Computed values

* orthorhombic silicon diarsenide (No. 55): HSE06 calculated E<sub>g</sub> 1.5 eV
* Ruddlesden-Popper strontium orthotitanate (No. 139): r²SCAN+U+rVV10 calculated E<sub>g</sub> 2.6 eV [lab value: band gap = 3.33 eV (Ruddlesden-Popper n=1 layered perovskite, tetragonal, powder, UV-Vis diffuse reflectance)]